CaNi2Ga (space group P6_3/mmc, No. 194), neutral Ni_Ga center, 32-atom cell, from the pure elements by revTPSS (remark: doubtful: it includes the strain energy of another functional's geometry) → defect formation energy 1.47 eV
Zn3Ta2O8 (space group C2/c, No. 15), Se_Zn center (site 1 of 2), 1 in 6 by HSE → calculated maximum gap around the Fermi energy 3.199 eV, calculated highest occupied to lowest unoccupied eigenvalue gap 3.199 eV; vs measured: undoped Zn3Ta2O8 (C2/c): band gap 4.5 eV (powder, UV-Vis diffuse reflectance)
KLuO2 (11-20) (space group P6_3/mmc, No. 194), 8.4 Å film by HISS+SOC → ionization energy 4.26 eV
Nb5V (space group C2/m, No. 12) by r²SCAN → shortest interatomic distance d_min 2.778 angstrom
SrRuFeO6 (space group P312, No. 149) by HSE → largest single-site spin moment (m_max) 2.725 μ_B
SrSeO3 (space group Pnma), Sb substituting for Se, 25% Sb by sX-LDA (remark: doubtful: the k-mesh, or the interpolation on it, may be too coarse) → calculated maximum gap around the Fermi energy 1.073 eV, total spin magnetic moment of the cell 0.333 μ_B, largest single-site spin moment (m_max) 0.221 μ_B
Cu5Ge (100) (space group C2/m, No. 12), 7.6 Å film by SG4 (remark: doubtful: it includes the strain energy of another functional's geometry) → surface energy σ 1.65 J m-2
TiPtS4 (space group I4_1md, No. 109) by r²SCAN → volume 19.1 Å³/atom
Y5ScRh3Pd3 (space group Imm2, No. 44) by HSE → calculated band-gap energy 0.00 eV
Nb3Se2 (space group Fmmm, No. 69) by PBEsol+DMFT → largest long-lived d-shell local moment in the paramagnetic state 0.082 μ_B, instantaneous d-shell moment (maximum over sites) 1.718 μ_B, quasiparticle mass renormalization 1.098
Zr2Ta2WC5 (space group Cm, No. 8), Ti_Zr center (site 2 of 2), 1 in 6 by HSEsol → mean density of states in a window of roughly ±0.4 eV centred on EF 0.233 states/eV per atom
ZrRhP (space group Pnma, No. 62), Au_Rh center, 1 in 8 by LDA (remark: doubtful: it includes the strain energy of another functional's geometry) → energy of substitution 2.23 eV
Nb6VPd (100) (space group I4/mmm, No. 139), 11.4 Å film by r²SCAN → vacuum work function 4.36 eV
Sr2SnGe2 (space group P4/mbm), neutral Ge vacancy, 30-atom cell, from the pure elements by HSE (remark: doubtful: it includes the strain energy of another functional's geometry) → defect formation energy 0.51 eV
CuMnBiSe3 (space group P21/m), (010) surface, 5.9 Å film by HISS (remark: not the ground state) → ionization energy 5.09 eV
NiTa2O6 (space group P4_2/mnm, No. 136), Ca_Ta center, 1 in 8 by r²SCAN (remark: doubtful) → calculated highest occupied to lowest unoccupied eigenvalue gap 0.231 eV
BeHg2S3 (space group Cmc2_1, No. 36) by r²SCAN → crystal density 6.558 g cm⁻³, ⟨dNN⟩ 2.262 angstrom, a-axis lattice constant 11.76 angstrom, b 6.820 angstrom, unit-cell edge length c 6.392 angstrom, Be–neighbour distance averaged over the 4 closest atoms 2.128 angstrom
PbPdF4 (space group I4/mcm, No. 140), neutral Pd_i center, 24-atom cell by r2SCAN+rVV10 (remark: doubtful) → calculated maximum gap around the Fermi energy 0.807 eV
CsMgInAs2 (010) (space group C2/m, No. 12), 8.8 Å film by HSE → electron affinity 2.79 eV
ScCu4Al (space group F-43m), Sn substituting for Al, 1 in 4 by HSE → mean density of states in a window of roughly ±0.4 eV centred on EF 0.218 states/eV per atom
YCu4Ga6 (space group P-6m2, No. 187), Si_Ga center (12-fold site), 16.7% Si by vdW-DF-cx → mean density of states in a window of roughly ±0.4 eV centred on EF 0.300 states/eV per atom
Ta6Mo, (10-11)-oriented film, about 8 Å thick ({653} on the underlying cubic axes), with V for the outermost Ta by HSE → largest single-site spin moment (m_max) 2.258 μ_B
NaAlP2Se6 (space group C2, No. 5), 2D sheet, 3 layers by vdW-DF3-opt2 → electron affinity 4.23 eV
MgNi2Ga (110) (space group P4/mmm, No. 123), 4.1 Å film by HISS+SOC (remark: doubtful) → mean density of states in a window of roughly ±0.2 eV centred on EF 0.486 states/eV per atom